Simulation summary

DFT-r2SCAN run on Ba4PdPt3Te4 (C2) finished: ΔHf = -1.30 eV/atom
MACE-MPA-0 (machine-learned potential) run on Pd5SnGe (P4/mmm) finished: ΔHf = -0.51 eV/atom
DFT-PBEsol run on CaIrNiSi2 (I-4m2) finished: ΔHf = -0.80 eV/atom
PET-MAD-S 1.6 (machine-learned potential) run on MgAg2TiSe4 (I-4) finished: ΔHf = -0.85 eV/atom
MACE-MPA-0 (machine-learned potential) run on Rb2Na2ZrS3Se (P1) finished: ΔHf = -1.30 eV/atom
optB88-vdW run on ordered Ge0.2Sn0.8Se0.2Te0.8 (I4mm) finished: ΔHf = -0.29 eV/atom
PET-OMat-S (machine-learned potential) run on ordered SnS0.2Se0.4Te0.4 (R3m) finished: ΔHf = -0.37 eV/atom
N12 run on Y2CdCu (P4/mmm) finished: ΔHf = -0.19 eV/atom
WC run on ordered Ga2.5Al0.5As2N (P3m1) (remark: doubtful: it includes the strain energy of another functional's geometry) finished: ΔHf = -0.14 eV/atom
DFT-PBEsol run on InGa2SbAs4 (Pmm2) finished: ΔHf = -0.02 eV/atom
r2SCAN+SOC run on AgPt5 (P4/mmm) finished: ΔHf = 0.01 eV/atom
DFT (LDA) run on Rb2CrBr4 (I4/mmm) (remark: doubtful: it includes the strain energy of another functional's geometry) finished: ΔHf = -1.47 eV/atom
DFT-PBEsol run on ordered Mg0.75Zn0.25O (Pm-3m) finished: ΔHf = -2.47 eV/atom
DFT-PBEsol run on BaMoO4 (barium molybdate) (Cmcm) finished: ΔHf = -2.56 eV/atom; vs lab value: BaMoO4 (scheelite, tetragonal, I41/a): formation enthalpy -1548 kJ/mol (powder, 298.15 K, solution calorimetry)
DFT-r2SCAN run on YPd2AgGa2 (P-3m1) finished: ΔHf = -0.67 eV/atom
BEEF-vdW run on Ti4Mo4C3N (I4mm) finished: ΔHf = -0.67 eV/atom